{"formula": "orthorhombic BaSi2", "sg": "Pnma", "case": "under 8 GPa", "measured": "BaSi2 (Pnma): a = 8.92, b = 6.75, c = 11.57 Å (diffraction, on the paper's own axes); BaSi2 (orthorhombic BaSi2 type, Pnma) at ambient pressure: density 3.54 g/cm³", "xc": "r²SCAN", "unit-cell edge length a [angstrom]": 8.466, "unit cell dimension b [angstrom]": 6.417, "lattice parameter c [angstrom]": 11.00, "mass per unit volume [g/cc]": 4.301, "average nearest-neighbor distance [angstrom]": 2.647, "shortest Ba–neighbor distance in the first coordination shell [angstrom]": 3.222}
{"formula": "C8H6S2", "sg": "P21/c", "measured": "a = 7.734, b = 5.729, c = 8.933 Å (single crystal, 133 K, single-crystal X-ray diffraction, on the paper's own axes)", "xc": "HSE06+D3", "unit-cell edge length a [angstrom]": 8.515, "unit cell dimension b [angstrom]": 5.816, "lattice parameter c [angstrom]": 8.224, "mass per unit volume [g/cc]": 1.440, "average nearest-neighbor distance [angstrom]": 1.195, "lattice angle β of the conventional cell [deg]": 109.7}
{"formula": "Ga3AlSe3S", "sg": "P3m1", "case": "(0001) biaxial strain, ε = +0.75%", "xc": "HSE06+D3", "unit-cell edge length a [angstrom]": 3.737, "mass per unit volume [g/cc]": 4.260, "average nearest-neighbor distance [angstrom]": 2.429, "shortest Ga–neighbor distance in the first coordination shell [angstrom]": 2.374, "first-shell Ga bond distance (max.) [angstrom]": 2.503, "perpendicular strain ε_⊥ along the (0001) normal [%]": -0.081}
{"formula": "ZrWGe2Si2", "sg": "C2/m", "case": "under 2.5 GPa", "xc": "r²SCAN", "unit-cell edge length a [angstrom]": 8.853, "unit cell dimension b [angstrom]": 3.301, "lattice parameter c [angstrom]": 6.847, "mass per unit volume [g/cc]": 8.484, "average nearest-neighbor distance [angstrom]": 2.672, "mean bond length between the Zr site and its 10 nearest neighbours [angstrom]": 2.819}
{"formula": "Co2NiGa3", "sg": "P4/mmm", "case": "(001) biaxial strain, ε = -1.5%", "xc": "r²SCAN", "unit-cell edge length a [angstrom]": 2.736, "lattice parameter c [angstrom]": 9.309, "mass per unit volume [g/cc]": 9.194, "average nearest-neighbor distance [angstrom]": 2.472, "shortest Ga–neighbor distance in the first coordination shell [angstrom]": 2.463, "first-shell Ga bond distance (max.) [angstrom]": 3.203}
{"formula": "SnO", "sg": "Cmce", "measured": "SnO (P4/nmm): density 6.3 g/cm³", "xc": "HSE06+D3", "unit-cell edge length a [angstrom]": 4.497, "unit cell dimension b [angstrom]": 5.263, "lattice parameter c [angstrom]": 12.12, "mass per unit volume [g/cc]": 6.239, "average nearest-neighbor distance [angstrom]": 2.132, "shortest Sn–neighbor distance in the first coordination shell [angstrom]": 2.132}
{"formula": "AgAu3Hg4S4", "sg": "P-1", "case": "+1.5% biaxial strain in the (100) plane", "xc": "HSE06", "unit-cell edge length a [angstrom]": 6.527, "unit cell dimension b [angstrom]": 7.149, "lattice parameter c [angstrom]": 7.717, "mass per unit volume [g/cc]": 8.449, "average nearest-neighbor distance [angstrom]": 2.361, "shortest Hg–neighbor distance in the first coordination shell [angstrom]": 2.425}
{"formula": "Sr6In2O", "sg": "Fm-3m", "case": "ε_[111] = -0.5%, uniaxial", "xc": "r²SCAN", "unit-cell edge length a [angstrom]": 10.67, "mass per unit volume [g/cc]": 4.222, "average nearest-neighbor distance [angstrom]": 2.837, "shortest Sr–neighbor distance in the first coordination shell [angstrom]": 2.572, "first-shell Sr bond distance (max.) [angstrom]": 2.572, "average strain perpendicular to the loading direction [%]": 0.095}